Within DFT (r2SCAN), YAgSn2S4 [P2/m] (-1% uniaxial strain along [001]) is found to have an a of 6.889 angstrom, a b-axis length of 4.029 angstrom, a lattice parameter c of 7.039 angstrom, a density of 5.060 g/cm3, a mean nearest-neighbour (NN) spacing of 2.799 angstrom and a shortest bond length from Y to its first coordination sphere of 2.749 angstrom. Within hybrid DFT (HSE06), Ti3TaGa2N2 [P3m1, #156] (remark: without LO-TO splitting) is found to have an ω_max(Γ) of 607 1/cm. Within hybrid DFT (HSE06), Al3As2Sb [I-4m2, #119] (at 6 GPa) is found to have a calculated VBM–CBM gap of 1.65 eV. Within DFT (PBEsol), Zn4SeTe3 [R3m, #160] is found to have a volume of 26.5 Å^3/atom. CuPd2Sn [Fm-3m, #225] was studied in RPA@r2SCAN, where its formation energy equals -0.49 eV atom⁻¹. Within DFT (PBEsol), SrRh2SiAs [I4mm, #107] is found to have a lowest optical phonon frequency at Γ (imaginary shown as negative) of 130.8 1/cm, a phonon-limited basal-plane resistivity at 300 K of 39.95 micro-ohm cm, a ρc (phonon-limited, 300 K) of 27.71 micro-ohm cm, a dimensionless electron–phonon coupling λel-ph of 0.365 and a mean free path of electrons at 300 K of 5.517 nm. Within PET-OMat-S (machine-learned potential), BaRhAl2 [R-3m, #166] is found to have a compression modulus of 59 GPa. Within DFT (PBEsol), Mg6CdZnTe8 [P4/mmm, #123] is found to have a lowest optical phonon frequency at Γ (imaginary shown as negative) of -43.44 1/cm. Within evGW0@r2SCAN, CdTiO3 [R3c] (on the lattice of MgTiO3) is found to have a calculated direct gap Eg,dir of 4.444 eV. Experiment gives unstrained CdTiO3 (Pnma) a band gap of 2.8 eV (powder, diffuse reflectance). InSn [Fddd, #70] was studied in HISS, where its DOS near EF (about ±0.4 eV) equals 0.423 states/eV per atom. Within r2SCAN+D3(BJ), Li2BeGeSe4 [I-4, #82] is found to have a mean electronic dielectric constant ε∞ of 5.475, a mean long-wavelength refractive index of 2.340 and a linear birefringence (e-ray index minus o-ray index) of 0.096. Within DFT (PBEsol), K2MgBrClI2 [Immm, #71] is found to have a direction-averaged hole mass mh (harmonic mean) of 1.064 mₑ, a shear modulus (VRH average) of 8.45 GPa, a Hill Young's modulus EH of 21.92 GPa, a highest zone-center phonon frequency of the computed cell of 280.1 1/cm, a νH of 0.298 and an aggregate compressional wave velocity VP of 2.941 km s⁻¹.